| Compound | Space group | System | experiment | Functional | Remark | Result |
|---|---|---|---|---|---|---|
| Ti3Ru | Pm-3n, cubic | - | - | LDA | - | formation energy from the elements -0.29 eV atom⁻¹ |
| herzenbergite (tin monosulfide) | - | -3% biaxial strain parallel to (001) | unstrained SnS (orthorhombic (GeS-type, Pnma)): band gap 1.16 eV (single crystal, 20 K, x-polarised optical absorption) | GW (G₀W₀@r2SCAN) | - | calculated energy gap 1.29 eV |
| K4Sr4AsPBi2 | I4mm, tetragonal | - | - | GW (G₀W₀@HSE06) | - | calculated Eg (direct) 1.407 eV |
| CuAl3 | C2/c, monoclinic | - | - | AM05 | - | electronic density of states near the Fermi level (within about 0.2 eV) 0.349 states/eV per atom |
| M-type lutetium tantalate | - | under uniaxial strain of -0.5% in the [001] direction | - | PBEsol | - | calculated Eg (direct) 4.108 eV |
| HfSi5C6 | R3, rhombohedral | -1.5% biaxial strain parallel to (0001) | - | PBEsol | - | frequency of the lowest Γ-point optical mode (negative values denote imaginary frequencies) 125.5 cm^-1; relative permittivity εr (electronic contribution, averaged over directions) 8.747; directionally averaged long-wavelength refractive index 2.958; optical birefringence (extraordinary minus ordinary) 0.091 |
| Be2Zn4S2Te3Se | C2, monoclinic | - | - | PBEsol | - | bulk modulus K 64 GPa |
| ordered Ba0.5Sr0.5F | R-3m, rhombohedral | +3% (0001) biaxial strain, out-of-plane dimension fixed | - | HSE06 | - | strain energy 12.08 meV per atom; average in-plane normal stress (+ tensile, − compressive) 2.091 GPa |
| Sr2AgSn3 | Cm, monoclinic | - | - | PBEsol | - | formation energy from the elements -0.54 eV atom⁻¹ |
| kotulskite (palladium monotelluride) | P6_3/mmc, hexagonal | under uniaxial strain of -1.2% in the [1-100] direction | - | r²SCAN | - | electronic density of states near the Fermi level (within about 0.2 eV) 0.512 states/eV per atom; Fermi velocity averaged over the Fermi surface 5.768 10⁵ m/s; strain energy 0.520 meV per atom; uniaxial tensile stress (negative in compression) -0.664 GPa |
| D022 vanadium trialuminide | - | [100]–[001] shear strain: +6.75% | - | r²SCAN | - | electronic density of states near the Fermi level (within about 0.2 eV) 0.216 states/eV per atom; Fermi velocity averaged over the Fermi surface 2.045 10⁵ m/s; strain energy 23.89 meV per atom; shear stress τ 7.872 GPa |
| NiAs-type magnesium sulfide | P6_3/mmc, hexagonal | - | - | HSE06 | - | calculated energy gap 4.44 eV |
| Al3GaInN5 | Imm2, orthorhombic | - | - | PBEsol | doubtful | direction-averaged hole mass mh (harmonic mean) 0.661 m_e |
| Cs2PbI4 | C2/m, monoclinic | - | - | HSE06 | - | ρ 4.668 g/cc; avg. NN distance rNN 3.443 angstrom; lattice parameter a 15.26 angstrom; lattice parameter b 4.922 angstrom; c 10.30 angstrom; ∠(a, c) of the conventional cell 115.6 degrees |
| CaN2Cl2 | C2/m, monoclinic | +2.4% biaxial strain parallel to (001) | - | optB86b-vdW | - | calculated energy gap 5.22 eV |
| Hf2CrMn3 | R-3m, rhombohedral | - | - | r2SCAN+rVV10 | doubtful | electronic density of states near the Fermi level (within about 0.2 eV) 0.616 states/eV per atom; degree of spin polarisation around EF 2.16 %; maximum atom-resolved spin moment 2.742 Bohr magnetons |